Simulation summary

Al$_3$C$_3$Dy (space group P6$_3$/mmc) | r2SCAN | volume: 12.5 Å³/atom
BPbSc$_3$ (space group Pm-3m), (310) facet | r2SCAN+rVV10 | surface energy: 1.82 J/m2
Cu$_3$LiTe$_4$Ti (space group P-43m) | HSE06 | calculated band gap: 1.76 eV; vs expt.: band gap = 1.34 eV (powder, diffuse reflectance)
As$_4$CdIn$_4$S (space group R3m) | r2SCAN+rVV10 | volume: 27.6 Å³/atom
AgCd$_2$GaS$_4$ (space group Pmn2$_1$) | r2SCAN+rVV10 | formation energy: -0.70 eV/atom
yttrium zirconate (Y$_2$Zr$_2$O$_7$) (space group Fd-3m) | r2SCAN+rVV10 | bulk modulus: 181 GPa
thallium(I) arsenate (Tl$_3$AsO$_4$) (space group P6$_3$) | DD-r2SCANH with spin-orbit coupling | excess of the least direct gap over the band gap by DD-r2SCANH: 0.27 eV
Ba$_7$NaO$_{32}$W$_8$ (space group I-4) | B3LYP | calculated band gap: 0.00 eV
FGd$_4$Na$_5$O$_{16}$Si$_4$ (space group I-4) | r2SCAN+U ΔSCF, scaled to measurement | estimated energy of Ce³⁺'s lowest 4f-5d absorption: 3.81 eV
rhombohedral Ba$_2$BiO$_6$Sb, start: r²SCAN | GW (G0W0 from r2SCAN) | calculated band gap: 3.29 eV
Zr2V2FeCo (space group Amm2) | r2SCAN | volume: 15.5 Å³/atom
CuSb$_3$Ti$_2$ (space group P-4m2) | r2SCAN | volume: 19.9 Å³/atom; vs expt.: volume = 22.18 Å³/atom (diffraction)